Calculated properties

Cs2NaYCl6 in Fm-3m | DFT-PBEsol (remark: doubtful) | computed band gap: 5.04 eV
orthorhombic intermetallic NbMo in Cmmm, #65, strained +2.25% in shear between [010] and [100] | DFT-PBE | mean distance to the nearest neighbour: 2.778 Å | shortest distance from Nb to its first shell of neighbours: 2.778 Å | longest distance from Nb to its first shell of neighbours: 2.838 Å
tetragonal scandium gallium aluminum phosphide (ScGaAl2P4) in P4/mmm, #123, biaxial ε∥ = +3%, (001) plane | DFT-r2SCAN | strain normal to the (001) plane: -1.823 %
ordered ReSSe0.5Te0.5, 2D slab | RPBE (remark: doubtful: it includes the strain energy of another functional's geometry) | energy of formation: -0.12 eV per atom
Cu3PS4 in Pmn21 | DFT-r2SCAN | energy of formation: -0.39 eV per atom
RuCo3NiSi10 in Imm2, +3% biaxial strain in the (001) plane | DFT-r2SCAN | longest distance from Co to its first shell of neighbours: 2.347 Å | strain normal to the (001) plane: -3.406 %
tetragonal potassium thallium iodide (KTlI2) in P4/mmm, #123 | DFT-PBE (remark: without LO-TO splitting) | top optical phonon: 93 cm⁻¹
monoclinic AgH4AsO4 in P2/m, #10 | PBE0@PBE | computed smallest direct gap: 3.877 eV
zircon LuVO4 | DFT-PBE (remark: doubtful) | hole mass (harmonic mean over directions): 5.585 m_e
monoclinic intermetallic Fe3Pt3PdNi5 in Pm, #6, +1.5% axial strain in the [100] direction | DFT-PBE | lattice constant a: 5.353 Å | lattice constant b: 3.678 Å | lattice constant c: 8.339 Å | density: 12.29 g/cm³ | mean distance to the nearest neighbour: 2.547 Å | shortest distance from Fe to its first shell of neighbours: 2.482 Å
hexagonal close-packed Zr | DFT (LDA) | volume: 21.8 Å³ per atom [measured: volume 23.28 Å³/atom (diffraction)]
MgSiO3 in R3c | DFT-PBEsol | energy of formation: -2.67 eV per atom [measured: MgSiO3 (enstatite, Pbca): formation enthalpy -1547.8 kJ/mol (298 K)]